| Compound | Space group | Case | Functional | Remark | Volume [Å³ per atom] | lab value |
|---|---|---|---|---|---|---|
| orthorhombic ferric orthophosphate | No. 63 | - | PBE | not the ground state | 11.3 | FePO4 (P3121): volume 13.94 Å³/atom (diffraction) |
| Fe6Co5Ni | Cmmm | - | PBEsol | - | 11.0 | - |
| monoclinic MoTiSe$_2$Te$_2$ | No. 6 | at a pressure of 1.5 GPa | PBE+D3(BJ) | - | 21.7 | - |
| rhombohedral Sc$_3$BN$_4$ | No. 166 | - | PBE | - | 10.0 | - |
| trigonal ordered Hg$_{0.5}$Zn$_{0.5}$Se | No. 156 | ordered, space group P3m1, 38% unlike pairs | PBE | - | 27.1 | - |
| AlSc2In2N5 | R3m | - | PET-OMAD-S+D3(BJ) (machine-learned potential) | - | 10.9 | - |
| orthorhombic Fe$_4$MgCaO$_8$ | No. 31 | - | PBE+U | - | 11.9 | - |
| 3R-tungsten(IV) sulfide | No. 160 | +0.8% [11-20] uniaxial strain | optB88-vdW | - | 18.5 | unstrained WS2 (R3m): volume 17.74 Å³/atom (diffraction) |
| diopside (CaMgSi2O6) | C2/c | - | r2SCAN | - | 11.0 | volume 10.98 Å³/atom (diffraction) |
| cubic Os$_7$Gd$_4$Ge$_6$ | No. 229 | - | PBE+U | - | 17.6 | - |
| orthorhombic B$_4$N$_3$As | No. 25 | (100) in-plane biaxial strain of +1% | SCAN | - | 7.7 | - |
| rhombohedral ordered Sn$_{0.5}$Ge$_{0.5}$Se | No. 166 | - | PBE | - | 25.1 | - |
| InHgLa6C2 | P4/mmm, tetragonal | - | AM05 | - | 27.5 | - |
| infinite-layer FeSrO$_2$ | No. 123 | magnetic moments reversed on every other (100) plane | PBE | - | 13.7 | FeSrO2 (P4/mmm): volume 13.84 Å³/atom (diffraction) |
| ZrTi2N3 | C2/m | -1.2% biaxial strain in the (010) plane | PBEsol | - | 10.0 | - |
| hexagonal BiSnF | No. 187 | - | PBEsol | - | 21.4 | - |